DFT results

At the r2SCAN+rVV10 level, NaNCO(11-20) surface [R3m] (8.6 Å film) shows an ionization potential of 6.37 eV. According to r2SCAN, WRuO<sub>4</sub>(001) surface [P-42<sub>1</sub>m] (17.0 Å film) has an ionization potential of 5.74 eV. At the HSEsol level, the (111) surface of cuprite (copper(I) oxide) (9.8 Å film) shows an ionization potential of 5.83 eV. In the lab, it shows an ionisation energy of 5.62 eV (cuprite, simple cubic, (111) face, 300 K, photoemission with 6 eV laser light). At the HSE06@PBE level, a two-dimensional structure of AlCl3 [C2/m, #12] (number of layers: 4) shows an ionization potential of 8.75 eV.